We ran r2SCAN on 2H-SiC (P6$_{3}$mc) and found that its calculated band gap is 2.7 eV. In the lab, SiC (P63mc) shows a band gap of 3.2 eV (2H).

We ran rVV10 on Ga$_{2}$B$_{3}$N$_{3}$P$_{2}$ (Cm) (at a pressure of 5 GPa) and found that its calculated minimum vertical band gap is 2.062 eV.

We ran rigid-ion Morse (force field) on SrAl6ZrO12 (C2) and found that its atomic volume is 11 A^3/atom.

We ran MACE-MPA-0 (machine-learned potential) on Ti$_{4}$Co$_{7}$Ge$_{6}$ (Im$\bar{3}$m) and found that its atomic volume is 13 A^3/atom.

We ran r2SCAN on InGa$_{3}$AlNAs$_{4}$ (Cm) and found that its atomic volume is 21 A^3/atom.

We ran HSE06@PBE on InAl$_{3}$O$_{6}$ (R3) (+1.5% equibiaxial strain in (11$\bar{2}$0)) and found that its calculated minimum vertical band gap is 5.333 eV.

We ran PET-OMAD-S (machine-learned potential) on SbGaAl$_{2}$N$_{4}$ (P$\bar{4}$2m) (remark: without LO-TO splitting) and found that its ω$_{max}$(Γ) is 576 cm-1.

We ran PBE on Ba$_{2}$SrTi$_{3}$O$_{9}$ (P4/mmm) (-4.5% strain applied along the [100] axis) and found that its electron band mass is 0.58 m_e.

We ran r2SCAN on wurtzite CuCl (P6$_{3}$mc) (+1.5% equibiaxial strain in (0001)) and found that its calculated minimum vertical band gap is 1.040 eV. Experimentally, unstrained CuCl (zincblende, F-43m) has a band gap of 3.42 eV (4 K, exciton absorption series).

We ran PBEsol on Hg$_{2}$SSe (P3m1) (-2.25% equibiaxial strain in (0001)) and found that its strain-induced change in total energy is 7.561 meV atom⁻¹ and its mean in-plane stress σ$_{∥}$ (positive = tensile) is -1.945 GPa.

When WC-type NbN (-4.5% equibiaxial strain in (0001)) is calculated with r2SCAN, the out-of-plane strain ε$_{⊥}$ for the (0001) orientation is 1.788 %.

We ran LDA on In$_{2}$GaP$_{2}$As (I$\bar{4}$m2) and found that its Debye temperature from elastic constants is 308.2 K.

We ran PBEsol on Pd$_{3}$TeSe$_{5}$ (P31m) and found that its ΔH$_{f}$ is -0.3 eV per atom.

When WMoP2Cl2 (P-6m2) (at p = 3 GPa) is calculated with PBE+D3(BJ), the ΔV/V is -4.012 %.

When Cd$_{5}$S$_{4}$Se (I$\bar{4}$m2) is calculated with PBEsol, the calculated minimum vertical band gap is 0.839 eV.

When a 2D sheet of MoTe$_{2}$ (+3% in-plane biaxial strain) is calculated with LDA (VWN), the calculated minimum vertical band gap is 0.858 eV.

When C11b MoSi$_{2}$ (at a pressure of 12 GPa) is calculated with PBE, the N(E) within ~0.2 eV of E$_{F}$ is 0.084 states/eV per atom.

When Cd$_{6}$HgTe$_{7}$ (R3m) is calculated with LDA, the hole conductivity effective mass (directional harmonic mean) is 0.113 m_e.

When Cd$_{2}$HgZnTe$_{4}$ (P3m1) is calculated with r2SCAN, the mass density is 6.178 g/cm^3, the mean nearest-neighbour (NN) spacing is 2.771 angstrom, the lattice parameter along the a axis is 4.548 angstrom, the c-axis lattice parameter is 15.03 angstrom and the ⟨d⟩ from the Te site to its 4 NNs is 2.797 angstrom.

We ran MACE-MPA-0 (machine-learned potential) on Pd$_{4}$GeSi (P$\bar{6}$) (-0.75% equibiaxial strain in (0001)) and found that its atomic volume is 15 A^3/atom.

We ran PET-MAD-S 1.6 (machine-learned potential) on Zr$_{4}$GeAs$_{7}$ (Pm) and found that its lowest zone-center optical phonon frequency (negative if imaginary) is 83.84 cm-1.

We ran PBE0@PBE on CsCl-type CsI and found that its calculated minimum vertical band gap is 5.563 eV. Experimentally, it has a band gap of 6.2 eV.

When a 2D sheet of Sc$_{4}$Se$_{3}$Te$_{3}$ is calculated with PBE, the ΔH$_{f}$ is -1.4 eV per atom.

When Na$_{2}$HfMoO$_{6}$ (R3) is calculated with PBEsol, the calculated minimum vertical band gap is 1.836 eV.